First-principles data

When NbAs$_{2}$O$_{6}$ (space group Pbca) is calculated with SevenNet-l3i5 (machine-learned potential), the shear modulus (Hill average) is 37.40 GPa, the Young's modulus (Hill average) is 95.13 GPa, the Poisson's ratio (Hill average) is 0.272, the longitudinal speed of sound in a polycrystal is 5.245 km/s, the transverse speed of sound in a polycrystal is 2.937 km/s and the elastic Debye temperature is 399.9 K.

We ran LDA on tungsten titanium oxide (WTiO$_{4}$) (space group Pmn2$_{1}$) and found that its density of states within about 0.4 eV of the Fermi level is 0.422 states/eV per atom.

We ran PBE on the Au-Pd-Sn compound Au$_{3}$PdSn$_{4}$ (space group P2/m) and found that its volume is 23 Å³/atom.

We ran PBE on yttrium scandium indium nitride (YScInN$_{3}$) (space group I4mm) (biaxially strained by +4.5% in the (110) plane) and found that its volume is 14 Å³/atom.

We ran PBE on ordered Sn$_{0.125}$Si$_{0.875}$C (space group P3m1) and found that its calculated band gap is 0.8 eV.

When Fe$_{3}$Nb$_{4}$O$_{12}$F$_{2}$ (space group R$\bar{3}$m) is calculated with PBE+U, the lattice constant a is 7.408 Å and the lattice constant c is 17.77 Å.

When the Sc-Nb-Bi compound Sc$_{3}$Nb$_{3}$Bi$_{2}$ (space group Amm2) (under 2 GPa pressure) is calculated with PBE, the density of states within about 0.2 eV of the Fermi level is 0.904 states/eV per atom.

When α-cristobalite SiO$_{2}$ (space group P4$_{1}$2$_{1}$2) is calculated with MACE-MPA-0 (machine-learned potential), the energy relative to the P6222 structure is -12.18 meV/atom.

We ran HSE06@PBE on defect chalcopyrite ZnGa$_{2}$Se$_{4}$ (space group I$\bar{4}$) (biaxially strained by -2% in the (001) plane) and found that its calculated smallest direct gap is 2.399 eV. In experiments on unstrained ZnGa2Se4 (defect chalcopyrite, I-4), the band gap is 2.2 eV (298 K, approximate).

We ran PBE on Pb6SeS5 (space group C2/m) (-0.75% biaxial strain in the (010) plane) (remark: doubtful) and found that its mean electron mass is 0.15 m_e.

We ran r²SCAN on potassium bismuth vanadium oxide (KBiV$_{2}$O$_{7}$) (space group Pmc2$_{1}$) and found that its net moment is 0.0 μB/atom.

When Ag$_{2}$PbGeTe$_{4}$ (space group Ama2) (biaxially strained by -1.6% in the (001) plane) is calculated with AM05, the calculated band gap is 0.4 eV.

We ran LDA on an atomically thin sheet of ZrPtS$_{3}$Se (remark: doubtful) and found that its ionization energy is 6.2 eV.

When CuAl2-type Ta2Ni (space group I4/mcm) is calculated with r²SCAN, the density of states within about 0.2 eV of the Fermi level is 0.882 states/eV per atom and the melting point is 1862 K. Measurements on it find a melting point of 1788 °C, or 2061 K (incongruent).

When lanthanum tantalum oxide (LaTaO$_{4}$) (space group P$\bar{4}$m2) (lattice parameters set to YTaO$_{4}$ values) is calculated with PBEsol, the calculated band gap is 1.6 eV.

We ran PET-MAD-S 1.6+D3(BJ) (machine-learned potential) on ordered WSe$_{1.75}$Te$_{0.25}$ (space group P3m1) (biaxially strained by -1.2% in the (0001) plane) (remark: without LO-TO splitting) and found that its top optical phonon is 315 cm-1.

When CdSn$_{2}$GeO$_{4}$ (space group Cm) is calculated with rev-vdW-DF2, the hole mass (harmonic mean over directions) is 1.647 m_e.

We ran SevenNet-l3i5+D3(BJ) (machine-learned potential) on moissanite-6H (SiC) (P63mc starting geometry) and found that its volume is 10 Å³/atom. Experimentally, it has a volume of 10.36 Å³/atom (6-layer polytype, diffraction).

When chromium tantalum oxide (CrTaO$_{4}$) (space group Cmmm) (-3% equibiaxial strain in (001), other strain components zero) is calculated with HSE06, the largest spin moment on one atom is 2.854 μB.

When TiS3 (space group P21/m) (+0.75% biaxial strain in the (001) plane) is calculated with LDA, the calculated smallest direct gap is 0.239 eV. Experimentally, unstrained TiS3 (P21/m) has a band gap of 1.3 eV.

When Pt2Ni2GeSi3 (space group Pm) (+1% uniaxial strain along [100]) is calculated with PET-OMat-S (machine-learned potential), the volume is 14 Å³/atom.

We ran PET-OMat-S (machine-learned potential) on ordered Ga$_{0.5}$Al$_{0.5}$Sb (space group P3m1) (remark: without LO-TO splitting) and found that its top optical phonon is 303 cm-1.

When Ge$_{5}$As$_{3}$ (space group P4/mmm) (P4/mmm ordering, 58% unlike pairs) is calculated with PET-OMAD-S (machine-learned potential), the volume is 19 Å³/atom.

We ran LDA on B$_{2}$NP (space group P3m1) and found that its lowest optical phonon at the zone centre (negative if imaginary) is 278.6 cm⁻¹.